Computed values

MoN2Ru (R-3m) by PET-MAD-S 1.6 (machine-learned potential) => atomic volume 9.8 Å³ per atom
tetragonal GeO2, starting from orthorhombic Pnnm by MACE-MPA-0 (machine-learned potential) => atomic volume 9.7 Å³ per atom; vs measured: volume 9.21 Å³/atom (diffraction)
HfO2 (P42/nmc) by r²SCAN => atomic volume 11.1 Å³ per atom; vs measured: HfO2 (P21/c): volume 11.53 Å³/atom (diffraction)
rock-salt GaN by LDA => atomic volume 9.1 Å³ per atom; vs measured: GaN (P63mc): volume 11.52 Å³/atom (diffraction)
ordered AuIn0.5Al1.5 (Fmm2) by PBEsol => atomic volume 18.3 Å³ per atom
CrMoSi2 (P21), (100) plane strained biaxially by +0.8% by r²SCAN => atomic volume 13.3 Å³ per atom
AlAuCuNi (F-43m) by PET-OMat-S (machine-learned potential) => atomic volume 13.7 Å³ per atom
AuNiSn8 (C222) by SevenNet-l3i5 (machine-learned potential) => atomic volume 24.8 Å³ per atom
HfO8Ti2V (Cmmm) by PBEsol => atomic volume 10.7 Å³ per atom
Au4V (I4/m), (110) plane strained biaxially by +2.4% by LDA => atomic volume 16.3 Å³ per atom
As2Ga6P3Sb (Cm), (010) plane strained biaxially by +1% by PBEsol => atomic volume 22.6 Å³ per atom
AuPO2 (R-3m) by PET-OMat-S (machine-learned potential) => atomic volume 13.4 Å³ per atom
Al2BiLaO6 (R32), (0001) plane strained biaxially by -1.5% by CHGNet 0.3.0+D3(BJ) (machine-learned potential) => atomic volume 10.7 Å³ per atom
CSi (Amm2), (001) plane strained biaxially by +2% by Tersoff (force field) => atomic volume 11.1 Å³ per atom; vs measured: unstrained CSi (R3m): volume 10.33 Å³/atom (diffraction)
In6IrO8Si2 (Fm-3m), (001) plane strained biaxially by -1.2% by SevenNet-0 (machine-learned potential) => atomic volume 15.5 Å³ per atom
Cd3Hg3SSe5 (P3m1) by MACE-MPA-0+D3(BJ) (machine-learned potential) => atomic volume 28.7 Å³ per atom
B1 ClLi by PBE => atomic volume 17.0 Å³ per atom; vs measured: volume 17.00 Å³/atom (diffraction)
La2TiFeO6 (P4/mmm) by PBE => atomic volume 12.2 Å³ per atom
Al16Mn3Tm4 (P4/mmm) by PBE => atomic volume 17.9 Å³ per atom
ordered Hf0.5Ti0.5O2 (P4/nbm) by PET-OMAD-S (machine-learned potential) => atomic volume 10.2 Å³ per atom
ordered Ge0.5Si0.5O2 (Cmmm), ε_[100] = -1.6%, uniaxial by revPBE+D3(BJ) => atomic volume 8.6 Å³ per atom
AgCu2Sn (F-43m) by PBEsol => atomic volume 15.5 Å³ per atom
InN3ScY (I4mm), (100) plane strained biaxially by +1% by r²SCAN => atomic volume 13.2 Å³ per atom
As5In6P (Cm), (100) plane strained biaxially by -3% by GFN1-xTB (tight binding) => atomic volume 27.2 Å³ per atom
ordered In0.5Ga0.5Te (P-6m2) by PBEsol+D3(BJ) => atomic volume 30.3 Å³ per atom
SeTeV (P-6m2) by rev-vdW-DF2 => atomic volume 22.4 Å³ per atom
A15 IrMo3, (001) plane strained biaxially by +1.2% by MACE-MPA-0 (machine-learned potential) => atomic volume 15.4 Å³ per atom
ordered Cd0.5Zn0.5O (R-3m) by LDA => atomic volume 10.9 Å³ per atom
CoNi3Si4 (R3), (0001) plane strained biaxially by +3% by PET-OMAD-S (machine-learned potential) => atomic volume 11.3 Å³ per atom
monoclinic P2W by MACE-MPA-0 (machine-learned potential) => atomic volume 14.9 Å³ per atom; vs measured: volume 14.60 Å³/atom (diffraction)
AgNiO4 (Amm2) by PBEsol => atomic volume 10.2 Å³ per atom
K2SrV2O7 (I4/mmm) by PBE+U => atomic volume 13.3 Å³ per atom